Simulation summary

[r2SCAN meta-GGA] orthorhombic Zn₂Mg₂CaSrGe₄ [#21]: lattice constant a = 6.162 Å, lattice constant b = 11.11 Å, lattice constant c = 6.162 Å, density = 4.705 g/cm³, mean distance to the nearest neighbour = 2.739 Å, shortest distance from Ca to its first shell of neighbours = 3.331 Å
[r2SCAN meta-GGA] tetragonal MoIn₂O₆ [#121]: volume = 12.9 Å³ per atom
[r2SCAN meta-GGA] cubic TiZr₃O₈ [#215], pressurized to 5 GPa (remark: doubtful: two programs disagree under PBEsol): electron effective mass = 2.00 electron masses
[r2SCAN meta-GGA] orthorhombic SnHf₂GeO₈ [#47]: volume = 11.6 Å³ per atom
[PET-OMat-S (machine-learned potential)] orthorhombic FeMnNb [#74], under uniaxial strain of +2% in the [100] direction: energy relative to the unstrained cell = 1.973 meV/atom, uniaxial stress, positive in tension = 2.306 GPa
[HSE06 hybrid DFT] orthorhombic Zn₄CdO₅ [#71], under uniaxial strain of +1.5% in the [010] direction: theoretical smallest direct gap = 1.892 eV
[optB88-vdW] monoclinic Rh₄TiHf₃Si₄ [#6] (remark: doubtful: it includes the strain energy of another functional's geometry): formation energy = -0.97 eV per atom
[BEEF-vdW] LaAgPb2Al [I-4m2]: theoretical band gap = 0.00 eV
[r2SCAN+rVV10] rhombohedral Ge₇SiC₈ [#160]: formation energy = 0.79 eV per atom
[HSE06+D3(BJ)] trigonal SnHfSe₂Te₂ [#156], pressurized to 3 GPa: theoretical band gap = 0.00 eV
[r2SCAN meta-GGA] orthorhombic Ir₆NbTi₅ [#71], at the lattice parameters of Ti₅NbCo₆: density of states within about 0.4 eV of the Fermi level = 0.499 states/eV per atom, shear modulus (Hill average) = 161.0 GPa, Young's modulus (Hill average) = 432.1 GPa, Poisson's ratio (Hill average) = 0.342, longitudinal speed of sound in a polycrystal = 6.490 km/s, transverse speed of sound in a polycrystal = 3.181 km/s
[DFT-LDA] PdNi3 [I4/mmm]: magnetic moment = 0.57 μB per atom; vs measured: Ni0.75Pd0.25 (alloy, Fm-3m): saturation moment per atom 0.59 μB
[r2SCAN meta-GGA] tetragonal U₂N₂Te [#139]: density of states within about 0.2 eV of the Fermi level = 0.677 states/eV per atom, spin polarisation near the Fermi level = 100 %, largest spin moment on one atom = 1.958 μB
[PET-OMAD-S (machine-learned potential)] triclinic Ga₂MgSSe₃ [#1], +2% strain along [001], no Poisson relaxation: energy relative to the unstrained cell = 2.145 meV/atom, uniaxial stress, positive in tension = 1.380 GPa
[HSE06 hybrid DFT] hexagonal AuMn₄C₂As [#187]: spin polarisation near the Fermi level = 33.99 %, largest spin moment on one atom = 3.761 μB
[PBEsol+DMFT] trigonal Ti₆O [#163], -2% isotropic strain within the (0001) plane: largest lasting moment of a d shell in the paramagnet = 0.105 μB, largest instantaneous moment of a d shell = 1.649 μB, mass enhancement of the quasiparticles = 1.236